CoPt5 (P-62m, no. 189)
functional: DFT-PBEsol
bulk modulus: 269 GPa

Co2NiAl3 (P4/mmm, no. 123), with the lattice vectors of Co2PtAl3
functional: DFT-r2SCAN
remark: without LO-TO splitting
highest zone-center phonon: 347 cm⁻¹

tetragonal YNbO4 (I41/a)
functional: DD-r2SCANH
computed band gap: 6.16 eV
experiment: YNbO4 (C2/c): optical gap 4.4 eV (at an unstated temperature, from Tauc plots of transmittance, on a single crystal)

ZrMoSe3Te (P3m1, no. 156)
functional: vdW-DF-cx
computed band gap: 0.00 eV

Al3PAs2 (Imm2, no. 44)
functional: PET-OMat-S (machine-learned potential)
lowest optical phonon at the zone centre (negative if imaginary): 94.08 cm⁻¹
mean lattice thermal conductivity at 300 K: 44.04 W/(m K)
mean lattice thermal conductivity at 300 K with a single isotope of each element: 44.04 W/(m K)

Mg5ZnS2Te4 (P3m1), +2.4% biaxial strain in the (0001) plane, other dimensions held
functional: DFT-r2SCAN
lowest optical phonon at the zone centre (negative if imaginary): 26.25 cm⁻¹

FePt2Hg (P4/mmm, no. 123), with the lattice vectors of FePt2Zn
functional: optB88-vdW
magnetic moment: 0.85 μB per atom

ordered Mg0.2Zn0.8O (I4/mmm, no. 139), +1.5% (100) biaxial strain, out-of-plane dimension fixed
functional: DFT-PBEsol
energy relative to the unstrained cell: 5.168 meV/atom
mean in-plane stress, positive in tension: 5.889 GPa

aluminium antimonide (P4_2/mnm, no. 136)
functional: DFT-r2SCAN
volume: 31.0 Å³ per atom
experiment: AlSb (F-43m): volume 28.86 Å³/atom (diffraction)

VCu3 (Pm-3m, no. 221)
functional: DFT-PBEsol
formation energy: 0.26 eV per atom

HgZn4S5 (I-4m2)
functional: r2SCAN+D4
formation energy: -0.87 eV per atom

orthorhombic perovskite magnesium titanium trioxide (Pnma, no. 62)
functional: DFT-PBEsol
volume: 9.8 Å³ per atom
experiment: MgTiO3 (R-3): volume 10.26 Å³/atom (diffraction)

SrAu2Te2 (I4/mmm, no. 139)
functional: WC
remark: doubtful: it includes the strain energy of another functional's geometry
formation energy: -0.51 eV per atom

ZrCdGa2 (P4/mmm)
functional: DFT-PBEsol
elastic constant C33: 188.4 GPa
elastic constant C44: 52.36 GPa
Poisson's ratio (Hill average): 0.273
longitudinal speed of sound in a polycrystal: 4.738 km/s
transverse speed of sound in a polycrystal: 2.646 km/s
elastic Debye temperature: 335.9 K

ordered Ta1.5Nb0.5C (Pm, no. 6)
functional: DFT-r2SCAN
lattice constant a: 4.952 Å
lattice constant b: 3.117 Å
lattice constant c: 5.398 Å
density: 13.15 g/cm³
mean distance to the nearest neighbour: 2.189 Å
β of the conventional cell: 90.03 °

TaNiCo4 (F-43m)
functional: DFT-r2SCAN
remark: doubtful
longitudinal speed of sound in a polycrystal: 5.391 km/s
transverse speed of sound in a polycrystal: 2.704 km/s
elastic Debye temperature: 395.5 K